{"formula": "dysprosium vanadate (DyVO4)", "sg": "I41/amd", "xc": "r²SCAN, Reuss's bound at 300 K", "B_0 [GPa]": 139, "measured": "bulk modulus = 140 GPa (from the elastic constants)"}
{"formula": "Ba3Cr2O8", "sg": "R-3m", "xc": "revPBE+D3", "V/N [Å³ per atom]": 15.8, "measured": "volume = 15.74 Å³/atom (diffraction)"}
{"formula": "scheelite-type BaWO4", "sg": "I41/a", "xc": "rVV10", "B_0 [GPa]": 65, "measured": "bulk modulus = 57 GPa"}
{"formula": "Ag2NbP2S8", "sg": "Pnma", "xc": "BLYP", "V/N [Å³ per atom]": 24.4, "measured": "volume = 20.92 Å³/atom (diffraction)"}
{"formula": "MnI2", "sg": "P-3m1", "xc": "r²SCAN+D4", "ΔE_f [eV atom⁻¹]": -0.84, "measured": "formation enthalpy = -243 kJ/mol (298 K)"}
{"formula": "cubic perovskite barium zirconate", "case": "geometry: r2SCAN", "xc": "r²SCAN with independent particles and HSE06's gap", "optical permittivity ε_opt": 4.14, "measured": "electronic permittivity = 4"}
{"formula": "rock-salt RbCl", "sg": "Fm-3m", "xc": "HSE06+D3", "remark": "without LO-TO splitting", "highest-frequency Γ mode without LO–TO splitting [1/cm]": 126, "measured": "RbCl (Fm-3m): highest zone-centre phonon = 118 cm⁻¹ (film, far-infrared transmission)"}
{"formula": "Ba2CuO6Te", "sg": "C2/m", "xc": "rev-vdW-DF2", "calculated band gap [eV]": 0.63}
{"formula": "rhombohedral antimony telluride", "sg": "R-3m", "xc": "r²SCAN+D3", "aggregate shear modulus [GPa]": 20.2, "effective isotropic Young modulus Y [GPa]": 49.6, "isotropic Poisson's ratio": 0.228, "stiffness matrix element C11 [GPa]": 77.0, "stiffness matrix element C12 [GPa]": 18.8, "stiffness matrix element C13 [GPa]": 18.0, "measured": "shear modulus = 18 GPa (polycrystal, 300 K, resonant ultrasound), Young's modulus = 45 GPa (polycrystal, 300 K, resonant ultrasound)"}
{"formula": "tetragonal SrC2", "sg": "I4/mmm", "xc": "r²SCAN+D4", "ΔE_f [eV atom⁻¹]": -0.12, "measured": "formation enthalpy = -18 kcal/mol, or -0.26 eV/atom (298 K)"}
{"formula": "strontianite (SrCO3)", "sg": "Pnma", "xc": "AM05", "unit-cell edge length a [Å]": 6.047, "b [Å]": 5.112, "c [Å]": 8.426, "measured": "a = 5.11 Å (oP20, on the paper's own axes)"}
{"formula": "ferroelectric tin thiohypodiphosphate", "xc": "vdW-DF3-opt2", "unit-cell edge length a [Å]": 6.561, "b [Å]": 7.439, "c [Å]": 11.240, "β [degrees]": 124.24, "measured": "a = 6.523 Å (293 K, X-ray powder diffraction, on the paper's own axes)"}
{"formula": "A15 niobium-tin", "sg": "Pm-3n", "xc": "rev-vdW-DF2", "unit-cell edge length a [Å]": 5.288, "measured": "a = 5.289 Å"}
{"formula": "tetragonal AuCsI3 perovskite", "xc": "revPBE+D3", "V/N [Å³ per atom]": 41.1, "measured": "volume = 41.49 Å³/atom (297 K, diffraction)"}
{"formula": "tetragonal sodium borohydride", "sg": "P42/nmc", "xc": "BEEF-vdW", "remark": "in the model cell's axes, which needn't be the real crystal's", "stiffness matrix element C11 [GPa]": 36.4, "stiffness matrix element C12 [GPa]": 5.2, "stiffness matrix element C13 [GPa]": 12.1, "stiffness matrix element C33 [GPa]": 42.5, "stiffness matrix element C44 [GPa]": 9.5, "stiffness matrix element C66 [GPa]": 5.0}
{"formula": "B35 iron germanide", "xc": "r2SCAN", "ΔE_f [eV atom⁻¹]": 0.00}
{"formula": "calcium magnesium silicide (CaMgSi)", "sg": "Pnma", "xc": "r2SCAN", "cohesion energy [eV atom⁻¹]": 3.33}
{"formula": "CoSb2O6", "sg": "P42/mnm", "xc": "PBEsol", "longitudinal velocity of sound [km/s]": 6.81, "shear sound velocity [km/s]": 3.67, "Debye temperature [K]": 532}
{"formula": "AlCa2NbO6", "sg": "P21/c", "xc": "PBE", "optical permittivity ε_opt": 4.59}
{"formula": "alpha-aluminum hydride", "xc": "r2SCAN", "calculated minimum vertical gap between the valence and conduction bands [eV]": 3.16, "measured": "optical gap = 3.72 eV (powder, UV-vis diffuse reflectance absorption edge)"}
{"formula": "rock-salt ThN", "sg": "Fm-3m", "xc": "r²SCAN+rVV10", "V/N [Å³ per atom]": 17.1, "measured": "volume = 17.07 Å³/atom (diffraction)"}
{"formula": "Fe4O5", "sg": "Cmcm", "xc": "r²SCAN+U", "remark": "in its own antiferromagnetic order", "magnetization M [Bohr magnetons per atom]": 0.00}
{"formula": "huntite-type gadolinium iron borate", "xc": "r²SCAN+D3", "unit-cell edge length a [Å]": 9.557, "c [Å]": 7.555, "measured": "a = 9.52, c = 7.544 Å (297 K, diffraction)"}
{"formula": "Cr5Si3", "sg": "I4/mcm", "xc": "LAK", "V/N [Å³ per atom]": 12.9, "measured": "volume = 12.18 Å³/atom (diffraction)"}